When stannous telluride (SnTe) (space group Cmcm, no. 63) (uniaxial strain ε = -1.5% along [100]) is calculated with rev-vdW-DF2, the strain energy is 0.986 meV/atom and the uniaxial stress (tension positive) is -0.664 GPa. When AuAlCl2Br2 (space group Cm) is calculated with PBE+D3(BJ), the theoretical Eg^dir is 1.316 eV. When K2NiF4-type distrontium titanate is calculated with PET-OMat-S (machine-learned potential), the V/N is 13.9 A^3/atom. Experimentally, it has a volume of 13.58 Å³/atom (diffraction). We ran PBEsol on Mn2NF (space group R-3m) (remark: not the ground state) and found that its V/N is 10.1 A^3/atom. When Al2NiCo (space group Cmmm, no. 65) ((001) plane strained biaxially by +0.5%) is calculated with PBE, the electronic density of states near the Fermi level (within about 0.2 eV) is 0.643 states/eV per atom, the strain energy is 0.296 meV/atom and the direction-averaged in-plane stress σip (positive for tension) is 1.041 GPa. We ran GW (G0W0@PBE) on h-scandium(III) nitride and found that its theoretical bandgap energy is 1.55 eV. Experiment gives ScN (rock salt, Fm-3m) a band gap of 1.2 eV (ARPES). We ran PET-OMat-S (machine-learned potential) on moganite (silicon(IV) oxide) (space group C2/c, no. 15) (uniaxial strain ε = +2% along [001]) (remark: doubtful) and found that its strain energy is 0.838 meV/atom and its uniaxial stress (tension positive) is 1.117 GPa. We ran rev-vdW-DF2 on Cd2Si2S3Te3 (space group C2/m, no. 12) (remark: doubtful) and found that its electronic density of states near the Fermi level (within about 0.2 eV) is 0.318 states/eV per atom. We ran PBE on PdPt3GeSi3 (space group Pm, no. 6) ((010) plane strained biaxially by +1.5%) and found that its lattice constant a is 5.784 Å, its lattice parameter b is 3.553 Å, its c-axis length is 6.176 Å, its mass per unit volume is 11.10 g/cm^3, its mean NN distance is 2.461 Å and its shortest Ge–neighbor distance in the first coordination shell is 2.534 Å. We ran PBEsol on NbTaB2 (space group Cc, no. 9) and found that its V/N is 11.1 A^3/atom. We ran PET-MAD-S 1.6+D3(BJ) (machine-learned potential) on Sb2STe2 (space group P3m1, no. 156) and found that its formation energy from the elements is -0.19 eV/atom. When wurtzite zinc monosulfide ((0001) plane strained biaxially by +2%) is calculated with PBE, the strain energy is 6.485 meV/atom and the direction-averaged in-plane stress σip (positive for tension) is 2.677 GPa.